AlIn$_2$AsSb$_2$ (P3m1, #156), +3% equibiaxial strain in (0001), other strain components zero
functional: DFT (LDA)
remark: without LO-TO splitting
highest zone-center phonon: 303 cm⁻¹

ZnHgSe$_2$ (R3m, #160), +2% equibiaxial strain in (0001), other strain components zero
functional: Stillinger-Weber (force field)
lowest optical phonon at the zone centre (negative if imaginary): 56.63 cm⁻¹

GeSiCSn (R3m, #160), uniaxial strain ε = +1% along [0001]
functional: DFT-PBEsol
volume: 18.5 Å³ per atom

Cu$_3$YBa$_2$O$_8$ (P4/mmm, #123), (001) plane strained biaxially by +1%
functional: PET-OMat-S (machine-learned potential)
volume: 12.9 Å³ per atom

B$_2$NP (Pmm2, #25), 1.5 GPa
functional: GW (G0W0@PBEsol)
calculated smallest direct gap: 2.158 eV

ZnBi2Te4, sheet, +1.2% biaxial strain in its plane
functional: DFT (LDA)
hole mass (harmonic mean over directions): 0.364 m_e
energy relative to the unstrained cell: 2.066 meV/atom
mean in-plane stress, positive in tension: 1.206 N/m

NiPtCo$_2$ (Cmmm, #65)
functional: DFT-PBE
density of states within about 0.2 eV of the Fermi level: 1.121 states/eV per atom
mean Fermi velocity: 3.123 10⁵ m/s
spin polarisation near the Fermi level: -71.27 %
largest spin moment on one atom: 1.751 μB
Drude plasma energy (mean over directions): 6.148 eV
resistivity times mean free path, ρλ (mean over directions): 6.555 10⁻¹⁶ Ω m²

Hf$_2$MgO$_5$ (Cmcm, #63), uniaxial strain ε = +0.75% along [001]
functional: DFT-PBEsol
calculated smallest direct gap: 4.859 eV

SiO$_2$ (Ima2, #46)
functional: DFT-PBEsol
volume: 18.2 Å³ per atom
experiment: SiO2 (P3121): volume 12.58 Å³/atom (diffraction)

ReSnSTe$_3$ (P3m1, #156)
functional: r2SCAN+rVV10
formation energy: 0.08 eV per atom

Ga$_3$InPAs$_3$ (Pm, #6), -2.25% strain along [010], no Poisson relaxation
functional: PBE0@PBE
calculated band gap: 1.67 eV

W2S3Se, sheet, -1% biaxial strain in its plane
functional: DFT-HSE06
calculated smallest direct gap: 2.387 eV

pyrochlore Hf$_2$Lu$_2$O$_7$ (Fd$\bar{3}$m, #227)
functional: DFT-r2SCAN
volume: 12.6 Å³ per atom

TiSiO$_4$ (Cmmm, #65), +1.5% equibiaxial strain in (010), other strain components zero
functional: rigid-ion Morse (force field)
remark: without LO-TO splitting
highest zone-center phonon: 919 cm⁻¹

Cu$_2$Nb (P6$_4$22, #181), 3 GPa
functional: DFT-PBEsol
density of states within about 0.2 eV of the Fermi level: 0.663 states/eV per atom

InHgS (P4/mmm)
functional: DFT-PBE
formation energy: 0.12 eV per atom

Mn$_2$SrO$_4$ (C2/c, #15), uniaxial strain ε = +0.5% along [100]
functional: DFT-PBE
magnetic moment: 0.00 μB per atom

YSc2InN4 (I4/mmm), -2.4% uniaxial strain along [110]
functional: DFT (LDA)
electron effective mass: 0.27 electron masses

Sn$_4$Au$_3$Pt (P2/m, #10)
functional: DFT (LDA)
density of states within about 0.2 eV of the Fermi level: 0.344 states/eV per atom

Fe3PtNi4 (P4/mmm), +0.5% uniaxial strain along [001]
functional: MACE-MPA-0 (machine-learned potential)
volume: 12.0 Å³ per atom

trigonal Te (P3221)
functional: HSE06@PBE
calculated band gap: 0.57 eV
experiment: band gap 0.33 eV (298 K)

GeSiO$_4$ (C2, #5)
functional: DFT-r2SCAN
volume: 16.6 Å³ per atom

CrTiBa$_2$O$_6$ (P4/mmm, #123)
functional: DFT-PBE
volume: 12.6 Å³ per atom

Nb$_3$HfSi$_4$ (Pmm2, #25)
functional: DFT-PBE
density: 7.216 g/cm³
mean distance to the nearest neighbour: 2.628 Å
lattice constant a: 3.593 Å
lattice constant b: 7.667 Å
lattice constant c: 4.758 Å
mean distance from the Nb site to its 12 nearest neighbours: 2.888 Å